Simulation summary

Mn3Zn2In (#123) was studied in PET-OMat-S (machine-learned potential), where its bulk modulus equals 83 GPa.
Within GFN1-xTB (tight binding), 2H-tungsten(IV) sulfide (#194) is found to have a bulk modulus of 63 GPa. Measurements on it find a bulk modulus of 61 GPa.
PbSnSSe (#160) was studied in GGA-PBEsol, where its bulk modulus equals 57 GPa.
2H-tungsten(IV) selenide (#194) was studied in rev-vdW-DF2, where its bulk modulus equals 50 GPa. When it is measured, the bulk modulus is 72 GPa.
delta-WN (P-6m2) was studied in GGA-PBEsol, where its bulk modulus equals 406 GPa. Measurements on it find a bulk modulus of 383 GPa.
AlGaNAs (#7) was studied in PET-MAD-S 1.6 (machine-learned potential), where its bulk modulus equals 87 GPa.
MoSSe (#187) was studied in GFN1-xTB (tight binding) (remark: doubtful: it relaxed to a cell whose proportions differ from the given one's by over 8%), where its bulk modulus equals 49 GPa.
ordered Sc0.4Ga0.4Al0.2N (#166) was studied in MACE-MPA-0 (machine-learned potential), where its bulk modulus equals 215 GPa.
B2 AuMg (#221) was studied in GGA-PBEsol, where its bulk modulus equals 94 GPa.
Within SevenNet-0 (machine-learned potential), TiCr2Ta3C6 (#143) is found to have a bulk modulus of 193 GPa.
In6P2AsSb3 (#25) was studied in GGA-PBEsol, where its bulk modulus equals 51 GPa.
Within PET-OMAD-S (machine-learned potential), ordered Sn0.2Si0.8C (#156) is found to have a bulk modulus of 192 GPa.
Within GGA-PBE, Ca2PbBr6 (#164) is found to have a bulk modulus of 31 GPa.
ε-titanium(II) hydride was studied in GGA-PBEsol, where its bulk modulus equals 151 GPa. In experiments on TiH2 (I4/mmm), the bulk modulus is 142 GPa (powder, synchrotron X-ray diffraction to 90 GPa).
HgZn2SeTe2 (#119) was studied in GGA-PBE, where its bulk modulus equals 44 GPa.
Mn2FeCo (#47) was studied in LDA, where its bulk modulus equals 255 GPa.
TaMo3C4 (#221) was studied in rVV10, where its bulk modulus equals 313 GPa.
Within PET-OMat-S (machine-learned potential), RbPbBr3 (rubidium tribromoplumbate) (#221) (2 GPa) is found to have a bulk modulus of 27 GPa.
Within GGA-PBE, PbLaNi2S6 (#225) is found to have a bulk modulus of 88 GPa.
Within MACE-MPA-0+D3(BJ) (machine-learned potential), Y2SiGeO7 (#8) is found to have a bulk modulus of 128 GPa.
Sr4SbNbS8 (C2/m) was studied in PET-OMat-S (machine-learned potential), where its bulk modulus equals 49 GPa.
Within GGA-PBEsol, low quartz (silicon(IV) oxide) is found to have a bulk modulus of 32 GPa. In the lab, SiO2 (P3221) shows a bulk modulus of 36.6 GPa (quartz, isotropic polycrystalline average).
ZrV3N4 (#221) was studied in GGA-PBEsol, where its bulk modulus equals 308 GPa.
Within GGA-PBE, Ga5AlAs6 (#146) is found to have a bulk modulus of 62 GPa.